W2MoGe3Si3 (Cm), +1.5% uniaxial strain along [001]
functional: SevenNet-0 (machine-learned potential)
energy difference ΔE with respect to the unstrained lattice: 1.496 meV per atom
longitudinal stress in uniaxial tension (+) or compression (−): 2.162 GPa

YSc2GaN4 (I4/mmm)
functional: PBEsol
stiffness matrix element C13: 135.4 GPa
stiffness matrix element C33: 385.2 GPa
stiffness matrix element C44: 128.2 GPa
Poisson's ratio (Voigt–Reuss–Hill average): 0.240
polycrystalline longitudinal sound velocity: 8.130 km s⁻¹
isotropic aggregate V_S: 4.752 km s⁻¹

cobalt titanium fluoride (CoTiF6) (P4/mmm), P4/mmm order with 67% unlike pairs
functional: r2SCAN
magnetization M: 0.4 Bohr magnetons per atom

Mn2FeNi3 (Pmmm)
functional: MEAM (force field)
remark: doubtful: it relaxed to a cell whose proportions differ from the given one's by over 8%
Hill-averaged shear modulus G_H: 64.94 GPa
Young's modulus E in the Hill approximation: 172.6 GPa

YPbPS (P4/mmm), -3% biaxial strain in the (001) plane
functional: PBE
lowest q = 0 optical phonon frequency ν_opt (minus sign if imaginary): 63.62 cm⁻¹

GeSiO4 (C2221), +1% biaxial strain in the (010) plane
functional: r2SCAN
lowest q = 0 optical phonon frequency ν_opt (minus sign if imaginary): 61.13 cm⁻¹

magnesium zinc sulfide (Mg5Zn3S8) (R3m), at 10 GPa
functional: PBE
cell volume per atom: 16 Å³ per atom

europium cadmium arsenide (Eu2CdAs2) (Cmc21)
functional: PBE+U
a-axis length: 4.461 Å
cell parameter along the b axis: 16.91 Å
lattice parameter c: 7.605 Å
lab value: a = 4.442, b = 16.847, c = 7.498 Å (150 K, diffraction, on the paper's own axes)

In6AlPAs6 (Cm)
functional: PBEsol
cell volume per atom: 27 Å³ per atom

Eu6ZnIn intermetallic (P-6m2)
functional: PBEsol
maximum spin magnetic moment on a single atom: 6.987 μB

Sb2Se2Te (R3m), +2% biaxial strain in the (0001) plane, other dimensions held
functional: PBE+D3(BJ)
energy difference ΔE with respect to the unstrained lattice: 7.409 meV per atom
average in-plane stress (σ_xx + σ_yy)/2 (tensile > 0): 2.085 GPa

Mn3ZnF8 (P-42m)
functional: PET-OMat-S (machine-learned potential)
lowest q = 0 optical phonon frequency ν_opt (minus sign if imaginary): 33.41 cm⁻¹

AsTaO4 (Cmmm), on the lattice of SbTaO4
functional: PBE
mean nearest-neighbor separation: 2.075 Å
average As-site bond length (6 nearest neighbors): 2.254 Å

VO2(B)
functional: PBE
N(E) within ~0.4 eV of E_F: 0.417 states/eV per atom
near-E_F spin polarization: 92.38 %
maximum spin magnetic moment on a single atom: 1.165 μB

ZnGeO3 (Pnma)
functional: LDA (VWN)
computed bandgap: 2.0 eV

cubic Li3Sb, on the lattice of Li3Bi
functional: PBE
remark: without LO-TO splitting
highest Γ-point phonon frequency: 303 cm⁻¹

PtTa4C4Sn (P3m1), at 4.5 GPa
functional: LAK
N(E) within ~0.2 eV of E_F: 0.547 states/eV per atom

CoFe intermetallic (Pm-3m), +2% uniaxial strain along [111]
functional: PBEsol
computed bandgap: 0.0 eV
lab value: unstrained CoFe (phase not stated): band gap = 0 eV (metallic, no gap)

SnSiGe2 (R3m)
functional: LAK
N(E) within ~0.2 eV of E_F: 0.015 states/eV per atom

Al3NO3 (R-3m), +1% uniaxial strain along [0001]
functional: PBEsol
remark: without LO-TO splitting
highest Γ-point phonon frequency: 845 cm⁻¹

cubic SrHfO3 (Pm-3m)
functional: PET-MAD-S 1.6+D3(BJ) (machine-learned potential)
total-energy difference E − E_Pnma: 44.83 meV per atom

indium gallium antimonide (InGa3Sb4) (Pmm2)
functional: PBE
E_form: -0.2 eV per atom

6H-SiC, +2.4% biaxial strain in the (11-20) plane
functional: GFN1-xTB (tight binding)
average electron effective mass: 0.60 m_0
lab value: unstrained SiC (6H, P63mc): electron mass = 0.69 m_e

In5NAs4 (R3m)
functional: GFN1-xTB (tight binding)
cell volume per atom: 25 Å³ per atom